DFT results

DFT (PBEsol) predicts that NaNbTe₂ [P6₃/mmc] has a mean atomic volume of 24.7 Å^3/atom.

HSE06 hybrid DFT gives LiCa₂FeN₂ [P4₂/mcm] a ΔHf of -0.66 eV/atom.

r2SCAN meta-GGA gives K₃AlAs₂O₆ [P3̄m1] a ρ_calc of 3.63 g/cm3, a signed distance to the hull of all other phases (positive above) of 94 meV atom⁻¹ and a cohesive energy (E_coh) of 4.38 eV/atom.

r2SCAN meta-GGA gives KNbWO₆ [Ima2] a mean atomic volume of 15.8 Å^3/atom.

r2SCAN meta-GGA gives Ag₂MnWO₆ [Fm3̄m] a ΔHf of -1.48 eV/atom.

r2SCAN meta-GGA predicts that Ta₂OsAl [Fm3̄m] has a computed energy band gap of 0.00 eV.

r2SCAN meta-GGA predicts that NaHgSb [P4/nmm] has a magnetic moment of 0.00 Bohr magnetons per atom.

PBEsol+DMFT at 600 K gives MgNiF₅ [P1̄] (double counting: following, kelvin: 600) a minimum of the magnetic-ion character at the VBM and at the CBM (DMFT, 0 if gapless or if the gap is set by a wide band) of 90 %.

r²SCAN+U+rVV10 predicts that Mn₂MoO₄ [C2/c] has a highest magnetic moment on any atom of 4.04 μ_B, a saturation magnetisation μ_0M_s of 0.00 T and a magnetic energy difference ΔE = E_other − EFM (lowest-energy other order) of -90.2 meV per magnetic atom.

r²SCAN+U gives FeThI₅Br [P1̄] a magnetic moment of 0.00 Bohr magnetons per atom.

r²SCAN+rVV10 predicts that RbAuBr₃ [C2/m] has a shear modulus of 6 GPa and an E-modulus of 16 GPa.

r2SCAN meta-GGA predicts that Y2Bi [I4/mmm] (no spin) has a bulk modulus K of 57 GPa.

r2SCAN meta-GGA gives CuFeS₄ [P2₁/c] a highest magnetic moment on any atom of 0.35 μ_B, a saturation magnetisation μ_0M_s of 0.07 T, a magnitude of the spin polarisation of the Fermi-level density of states of 42 % and a magnetic energy difference ΔE = E_other − EFM (lowest-energy other order) of 11 meV per magnetic atom.

r²SCAN+U predicts that SrMoF₆ [Fm3̄m] has a highest magnetic moment on any atom of 1.10 μ_B, a saturation magnetisation μ_0M_s of 0.00 T and a magnetic energy difference ΔE = E_other − EFM (lowest-energy other order) of -1 meV per magnetic atom.

DFT (PBE) predicts that Ir₃Ge₄Si₃ [Im3̄m] has a ΔHf of -0.30 eV/atom.

DFT (PBE) predicts that K₃B₆O₁₀Cl [R3m] has a mean atomic volume of 13.5 Å^3/atom. Experimentally, it has a volume of 12.91 Å³/atom (293 K, diffraction).

r²SCAN+rVV10 gives Rb2LiGaF6 [Fm-3m] a ΔHf of -3.14 eV/atom.

r²SCAN+U gives Sr₂FeO₃ [Immm] a ρ_calc of 5.15 g/cm3 and a signed distance to the hull of all other phases (positive above) of 6 meV atom⁻¹.

r2SCAN meta-GGA predicts that Sr₂CoSbO₆ [P1̄] has a ΔHf of -2.21 eV/atom.

DFT (PBE) predicts that Dy3Au8In5 [Pm-3m] has a ΔHf of -0.56 eV/atom.

an optimally tuned hybrid (PBE-based, with a spin-orbit correction) gives NaLaS₂ [P3̄m1] a computed Eg,dir − Eg,fund (OT hybrid functional) of 0.31 eV.

HSE06 hybrid DFT gives Ba(OH)Cl·2H2O [P4/nmm] a computed energy band gap of 6.60 eV.

PBE0 predicts that MgBeF₄ [Cmcm] has a magnetic moment of 0.00 Bohr magnetons per atom.

DFT (PBEsol) predicts that CaPt(CN)₂ [C2/m] has a magnetic moment of 0.00 Bohr magnetons per atom.